Q: What does r2SCAN give for rhombohedral NiAl(BO3)(CO3) (space group R-3) (remark: the magnetic order is undecided)?
A: The largest atomic moment is 1.69 μB, the magnetisation is 0.00 T and the lead of parallel spins over the best other order is 0.0 meV per magnetic atom.

Task: estimate the r2SCAN result for rhombohedral Sc2Ti2MnRh5 (space group R-3m).
Answer: largest atomic moment 4.15 μB, magnetisation 0.39 T, size of the spin polarisation at Fermi level 3 % and lead of parallel spins over the best other order 9 meV per magnetic atom

Task: estimate the r2SCAN+U result for beta-FeO(OH) (space group I4/m).
Answer: largest atomic moment 3.88 μB, magnetisation 0.00 T and lead of parallel spins over the best other order -194 meV per magnetic atom
Measurements on FeO(OH) (α (goethite), Pnma) find an ordered moment of 4 μB (for Fe). Measurements on FeO(OH) (goethite, Pnma) find a saturation magnetisation of 0.0025 T (weak moment from uncompensated spins at vacancies).

Q: What does r2SCAN give for tetragonal Mn4Fe2GaGe (space group P-4m2)?
A: The largest atomic moment is 3.68 μB, the magnetisation is 0.27 T, the size of the spin polarisation at Fermi level is 3 % and the lead of parallel spins over the best other order is -65.3 meV per magnetic atom.

Q: What does r2SCAN+U give for CaFeMo2O8 (space group P2/c) (remark: the magnetic order is undecided)?
A: The largest atomic moment is 3.41 μB and the magnetisation is 0.33 T.

Q: What does r2SCAN give for orthorhombic CoBe3 (space group Pmmn)?
A: The largest atomic moment is 0.82 μB, the magnetisation is 0.28 T, the size of the spin polarisation at Fermi level is 4 % and the lead of parallel spins over the best other order is 14 meV per magnetic atom.

Q: What does r2SCAN+U give for triclinic NaMn4O8 (space group P1) (remark: the magnetic order is undecided)?
A: The largest atomic moment is 3.24 μB, the magnetisation is 0.00 T and the lead of parallel spins over the best other order is -3 meV per magnetic atom.

Task: estimate the r2SCAN+U result for Na2CrCl4 (space group P21/c).
Answer: largest atomic moment 3.46 μB, magnetisation 0.00 T and lead of parallel spins over the best other order -2 meV per magnetic atom

Q: What does r2SCAN give for monoclinic Li5Ni3O8 (space group P2/c)?
A: The largest atomic moment is 0.82 μB, the magnetisation is 0.00 T and the lead of parallel spins over the best other order is -1 meV per magnetic atom.

Q: What does r2SCAN+U give for triclinic Mn2CrO6 (space group P1)?
A: The largest atomic moment is 2.61 μB, the magnetisation is 0.00 T and the lead of parallel spins over the best other order is -12.5 meV per magnetic atom.

Q: What does r2SCAN give for hexagonal EuCdPb (space group P63mc)?
A: The largest atomic moment is 6.91 μB, the magnetisation is 0.94 T, the size of the spin polarisation at Fermi level is 60 % and the lead of parallel spins over the best other order is 1 meV per magnetic atom.

Task: estimate the r2SCAN+U result for FeVO4 (space group I-4).
Answer: largest atomic moment 3.78 μB, magnetisation 0.00 T and lead of parallel spins over the best other order -19 meV per magnetic atom
Experimentally, FeVO4 (P-1) has an ordered moment of 4.51 μB (for Fe, the largest of three sites, along the ellipse's major axis, at 2 K, by neutron diffraction).